First-principles data

## wurtzite MnO (P63mc)
PBEsol+DMFT results
remark: not the ground state
largest local d moment surviving at long times in the paramagnet: 4.830 Bohr magnetons
max. instantaneous d moment: 4.847 Bohr magnetons

## TiTeHI (R3m, rhombohedral)
r²SCAN+D3(BJ) results
ΔHf: -0.75 eV atom⁻¹

## anatase TiO₂, +0.8% uniaxial strain along [001]
DFT-PBEsol results
remark: doubtful: two programs disagree under PBEsol
phonon thermal conductivity perpendicular to the c-axis at 300 K: 10.77 W m⁻¹ K⁻¹
average lattice thermal conductivity of the isotopically pure crystal at 300 K: 9.341 W m⁻¹ K⁻¹
experiment: TiO2 (I41/amd): thermal conductivity = 13.9 W/(m K) (film, 345 nm, in the basal plane, 295 K, beam-offset time-domain thermoreflectance)

## ZnSc₂SeS₃ (Cm, monoclinic)
hybrid DFT (HSE06) results
computed E_gap: 3.22 eV

## In2Ga2P3Sb (R3m)
PET-OMAD-S (machine-learned potential) results
VRH shear modulus G: 31.16 GPa
aggregate Young's modulus Y (VRH): 80.13 GPa
elastic constant C11: 107.9 GPa
elastic constant C12: 40.39 GPa
elastic constant C13: 35.40 GPa
elastic constant C33: 122.7 GPa

## AlBP2 (R3m), at 2 GPa
PET-OMat-S+D3(BJ) (machine-learned potential) results
remark: without LO-TO splitting
highest-frequency Γ mode without LO–TO splitting: 729 cm-1

## MgO
DFT (r2SCAN) results
lattice parameter along the a axis: 4.195 Å
density: 3.627 g/cm^3
mean NN distance: 2.097 Å
mean interatomic distance between oxygen and its 6 nearest neighbouring atoms: 2.097 Å
experiment: a = 4.216 Å (rocksalt, bulk crystal), density = 3.58 g/cm³ (Irtran 5)

## NbVCo₁₀ (C2/m, monoclinic)
MACE-MPA-0 (machine-learned potential) results
bulk modulus: 196 GPa

## ordered Ba₀.₅Sr₀.₂₅Ca₀.₂₅O (P2/m, monoclinic), +1.8% shear strain between [100] and [010]
MS1 results
computed minimum direct band gap: 2.870 eV

## ordered In₀.₂₅Al₀.₇₅Sb (I4̄2m, tetragonal), -1% biaxial strain in the (100) plane
hybrid DFT (HSE06) results
computed E_gap: 1.58 eV

## SnPb₃STeSe₂ (Pmm2, orthorhombic)
HISS results
remark: doubtful: it includes the strain energy of another functional's geometry
mixing energy relative to SnPb₃STe₃ and SnPb₃SSe₃ in the Pmm2 structure: 7.778 meV atom⁻¹

## zircon-type ZrSiO₄, +1% biaxial strain in the (110) plane
rigid-ion Morse (force field) results
volume: 11.0 Å³/atom
experiment: unstrained ZrSiO4 (I41/amd): volume = 10.95 Å³/atom (diffraction)

## ZnIn4As4S (R3m)
hybrid DFT (HSE06) results
computed minimum direct band gap: 0.515 eV
hole eff. mass (directional harmonic avg.): 0.113 m0

## ScRhH₆ (R3̄m, rhombohedral)
revTPSS results
ΔHf: -0.16 eV atom⁻¹

## ordered Mg₀.₅Zn₀.₅SiP₂ (Cm, monoclinic)
DFT-PBEsol results
computed E_gap: 0.38 eV

## Mg₂HfO₄ (C2/m, monoclinic)
SevenNet-l3i5+D3(BJ) (machine-learned potential) results
volume: 12.8 Å³/atom

## ordered Mo₀.₃₇₅W₀.₆₂₅ (Cmmm, orthorhombic), on the lattice of Ta3W5
DFT (r2SCAN) results
mean NN distance: 2.777 Å
average distance from the Mo site to its 8 nearest neighbors: 2.779 Å

## ordered AlP₀.₂₅As₀.₇₅ (P4̄m2, tetragonal)
DFT-PBEsol results
bulk modulus: 76 GPa

## Sr₄Ca₂P₃At₃ (C2/m, monoclinic)
DFT (r2SCAN) results
computed E_gap: 2.07 eV

## ordered Sr₂Si₀.₅Ge₀.₅O₄ (F222, orthorhombic)
PET-OMat-S (machine-learned potential) results
lowest optical phonon frequency at Γ (imaginary shown as negative): 73.87 cm-1

## Zr3In2Si (P4/mmm), on the lattice of Zr3In2Al
DFT (LDA) results
DOS within ~0.2 eV of EF: 0.580 states/eV per atom

## ordered In₀.₅Ga₀.₅S₀.₅Se₀.₅ (R3m, rhombohedral)
r²SCAN+D3(BJ) results
lowest optical phonon frequency at Γ (imaginary shown as negative): 20.10 cm-1

## SrCaP (P2/m, monoclinic)
r²SCAN+D3(BJ) results
density: 2.315 g/cm^3
mean NN distance: 2.869 Å
mean interatomic distance between strontium and its 3 nearest neighbouring atoms: 2.987 Å
mean interatomic distance between calcium and its 3 nearest neighbouring atoms: 2.832 Å

## CsSnH₂Br (Cm, monoclinic)
PBEsol+D3 results
computed E_gap: 1.56 eV